| compound | symmetry | system | method | remark | result | measured |
|---|---|---|---|---|---|---|
| ZrAlGe | P-62m | - | PET-OMat-S (machine-learned potential) | doubtful: the cell is unstable against strain in DFT | elastic constant C44 36.82 GPa; Poisson's ratio (Hill average) 0.378; longitudinal speed of sound in a polycrystal 4.950 km/s; transverse speed of sound in a polycrystal 2.194 km/s; elastic Debye temperature 281.6 K | - |
| rhombohedral BaSrSTe | R3m | - | rVV10 | - | energy of formation -2.0 eV per atom | - |
| triclinic Mg2Hg4Se3S3 | P1 | - | HSE06 | - | computed band gap 1.2 eV | - |
| cubic MnCo2In | Fm-3m | - | HSEsol | - | computed band gap 0.0 eV | - |
| tetragonal SrCuO2 | - | - | optPBE-vdW | - | lowest optical phonon at the zone centre (negative if imaginary) 140.2 cm⁻¹ | - |
| tetragonal LaTi2Si2N | I4/mmm | - | PBEsol | - | volume 17 Å³ per atom | - |
| orthorhombic LaCo3Pd2 | Cmmm | -1% uniaxial strain along [010] | r2SCAN | - | longest distance from Co to its first shell of neighbours 2.653 Å; mean transverse strain 0.415 % | - |
| rhombohedral SrPdCl6 | R-3 | - | CAM-B3LYP | - | computed smallest direct gap 5.511 eV | - |
| ZrTi3Te8 | R-3m | - | rVV10 | - | elastic constant C44 4.75 GPa; Poisson's ratio (Hill average) 0.323 | - |
| tetragonal In2GaAsSb2 | P-4m2 | - | AM05 | - | volume 31 Å³ per atom | - |
| monoclinic SrAsH | P2_1/m | - | PBEsol0+SOC | - | computed smallest direct gap 1.778 eV; shear modulus (Hill average) 23.86 GPa; Young's modulus (Hill average) 59.32 GPa; Poisson's ratio (Hill average) 0.243; longitudinal speed of sound in a polycrystal 4.092 km/s; transverse speed of sound in a polycrystal 2.384 km/s | - |
| HfIrGa5 | P4/mmm | - | PBEsol | without LO-TO splitting | top optical phonon 250 cm⁻¹ | - |
| RbCaH2F | P4/mmm | +1.6% uniaxial strain along [100] | PBEsol | - | static permittivity 14 | - |
| tetragonal MgCeSn | I4/mmm | +3% biaxial strain in the (100) plane, other dimensions held | PBEsol | - | mean distance to the nearest neighbour 3.167 Å; shortest distance from Sn to its first shell of neighbours 3.125 Å; longest distance from Sn to its first shell of neighbours 3.301 Å | - |
| monoclinic CuAu2Ag6Sn3 | C2/m | - | LDA | - | density of states within about 0.4 eV of the Fermi level 0.310 states/eV per atom | - |
| NiAs-type scandium monotelluride | - | -2% biaxial strain in the (11-20) plane | MACE-MPA-0 (machine-learned potential) | - | energy relative to the unstrained cell 7.838 meV/atom; mean in-plane stress, positive in tension -2.518 GPa | - |
| tetragonal Ag2ZnSiS4 | I-4 | +0.8% uniaxial strain along [110] | HISS | - | volume 21 Å³ per atom | - |
| rhombohedral HgBe2S2Se | R3m | - | r2SCAN+D3(BJ)-ATM | - | hole mass (harmonic mean over directions) 0.382 m_e | - |
| K2CdSnBi2 | P3m1 | - | HSE06 | - | bulk modulus 18 GPa | - |
| cubic antiperovskite Ca3GeO | Pm-3m | at 4 GPa | PBEsol | - | volume 19 Å³ per atom | Ca3GeO (Pm-3m) at ambient pressure: volume 21.14 Å³/atom (diffraction) |
| SbAsO4 | I41md | on the lattice of RuAsO4 | PET-OMat-S (machine-learned potential) | - | lowest optical phonon at the zone centre (negative if imaginary) -168.3 cm⁻¹ | - |
| orthorhombic CuPSe | Pnma | - | r2SCAN | - | volume 19 Å³ per atom | - |
| hexagonal Ti2MoCu6 | P6/mmm | - | mBEEF | - | computed band gap 0.0 eV | - |
| Pd2CoAu | P4/mmm | - | PET-OMat-S (machine-learned potential) | - | bulk modulus 157 GPa | - |